First-principles data

Task: estimate the PET-OMat-S (machine-learned potential) result for AlGa₄InAs₆ in P3m1, trigonal.
Answer: E_f -0.32 eV atom⁻¹

Q: What does LDA give for TaRe2Mo2P5 in Amm2 (at 2.5 GPa)?
A: The DOS within ~0.2 eV of EF is 0.521 states/eV per atom.

Q: What does PBEsol give for ordered InP₀.₅As₀.₅ in P4̄m2, tetragonal (under uniaxial strain of +2% in the [001] direction)?
A: The strain energy is 1.613 meV per atom and the uniaxial normal stress (compression negative) is 1.044 GPa.

Task: estimate the PBEsol result for rock-salt PbS (under uniaxial strain of +1.2% in the [001] direction).
Answer: atomic volume 26.0 Å^3/atom
Experimentally, unstrained PbS (Fm-3m) has a volume of 25.86 Å³/atom (120 K, diffraction).

Task: estimate the HSE06@PBE result for S in Pnnm.
Answer: computed electronic band gap 3.09 eV
In the lab, S (Fddd) shows a band gap of 2.65 eV (298 K).

Q: What does MACE-MPA-0+D3(BJ) (machine-learned potential) give for InCdAlO₄ in R3m, rhombohedral?
A: The lowest Γ-point phonon frequency excluding acoustic modes (imaginary reported as negative) is 70.78 cm⁻¹.

Q: What does GFN1-xTB (tight binding) give for ZrMoSe₄ in P6̄m2, hexagonal (under biaxial strain of +2% in the (0001) plane) (remark: doubtful: it relaxed to a cell whose proportions differ from the given one's by over 8%)?
A: The strain energy is 7.961 meV per atom and the mean biaxial stress (tension positive) is 2.807 GPa.

Q: What does vdW-DF give for Ga4S3Se3 in P2/m (remark: doubtful)?
A: The DOS within ~0.2 eV of EF is 0.133 states/eV per atom.

Task: estimate the PBEsol result for InLi₅N₂Te in P4/mmm, tetragonal.
Answer: computed electronic band gap 0.46 eV

Task: estimate the PBEsol result for Ga₂Th in P6/mmm, hexagonal (remark: without LO-TO splitting).
Answer: maximum zone-center phonon frequency (no LO-TO splitting) 266 cm⁻¹

Task: estimate the rev-vdW-DF2 result for ZrPbBr₆ in P312, trigonal (remark: without LO-TO splitting).
Answer: maximum zone-center phonon frequency (no LO-TO splitting) 209 cm⁻¹

Q: What does PET-OMat-S (machine-learned potential) give for Al₂CuNi in P2/m, monoclinic (under biaxial strain of -0.5% in the (001) plane)?
A: The strain energy is 0.519 meV per atom and the mean biaxial stress (tension positive) is -1.304 GPa.